LaNaPI [P4/mmm] by DFT-PBE (remark: without LO-TO splitting) -> ω<sub>max</sub>(Γ) 196 1/cm
HfZr<sub>2</sub>Ba<sub>3</sub>O<sub>9</sub> [P4/mmm] by DFT-PBEsol -> average electron effective mass 0.49 m_0
ε-FeSi [P213], +2% biaxial strain in the (111) plane by GW (G0W0@PBE) (remark: doubtful: the step to a band edge, which was taken from another method's bands, may not hold here) -> theoretical minimum direct band gap 0.282 eV [experimental value: unstrained FeSi (cubic FeSi (B20), P213): smallest direct gap 0.07 eV (single crystal, 7 K, spectroscopic ellipsometry)]
W<sub>2</sub>Ti<sub>2</sub>CN [I-4m2] by DFT-r2SCAN -> E<sub>form</sub> -0.56 eV per atom
ordered In0.5Al0.25Ga0.25S0.25Se0.75 [P3m1, #156], +1.6% [1-100] uniaxial strain by DFT (LDA) -> reciprocal of the direction-averaged inverse hole effective mass 0.168 m_0
Au [Fm-3m] by AM05 -> mean density of states in a window of roughly ±0.2 eV centred on E<sub>F</sub> 0.283 states/eV per atom, average Fermi velocity 13.40 10⁵ m/s, G<sub>Hill</sub> 24.98 GPa, VRH Young's modulus 71.51 GPa, C<sub>11</sub> 191.4 GPa, C<sub>12</sub> 163.7 GPa [experimental value: shear modulus 28 GPa (fcc, 293 K), Young's modulus 78.5 GPa (fcc), C11 186 GPa (fcc, single crystal, 298 K), C12 157 GPa (single crystal, 298 K, adiabatic)]
Ga7AlP8 [P-4m2], -1.2% biaxial strain in the (001) plane by r2SCAN+D3(BJ) -> atomic volume 19.8 Å³/atom
TiSi<sub>3</sub>O<sub>8</sub> [C2] by PBE0 -> theoretical bandgap 6.93 eV
HgNi<sub>2</sub>Se<sub>3</sub> [P-3m1] by PET-OMat-S (machine-learned potential) (remark: without LO-TO splitting) -> ω<sub>max</sub>(Γ) 280 1/cm
Mg4ZnO5 [I4/m] by PET-OMAD-S (machine-learned potential) -> atomic volume 9.5 Å³/atom
Ga2AlP2Sb [P3m1] by r2SCAN+rVV10 -> frequency of the lowest Γ-point optical mode (negative values denote imaginary frequencies) 41.77 1/cm
GaInAg<sub>2</sub>Te<sub>4</sub> [Ama2] by DFT-PBE -> mean density of states in a window of roughly ±0.4 eV centred on E<sub>F</sub> 0.197 states/eV per atom, total energy with respect to the I-4-ordered phase 46.37 meV per atom